{"compound": "monoclinic ordered Ga0.75Al0.25P0.75As0.25", "space_group": "Cm", "method": "GFN1-xTB (tight binding)", "average volume per atom [Å³ per atom]": 22}
{"compound": "rhombohedral barium titanate", "space_group": "R3m", "system": "+1.6% axial strain in the [0001] direction", "method": "DFT-PBEsol", "cell parameter a [Å]": 5.648, "lattice constant c [Å]": 7.067, "density [g/cc]": 5.950, "mean nearest-neighbor separation [Å]": 2.056, "minimum first-shell coordination distance d_min of O [Å]": 1.874, "distance from oxygen to the furthest atom in its first coordination sphere [Å]": 1.874, "observed": "unstrained BaTiO3 (R3m): a = 5.654, c = 6.954 Å (diffraction); unstrained BaTiO3 (phase II): density = 6.02 g/cm³ (calculated density, as from X-ray cell)"}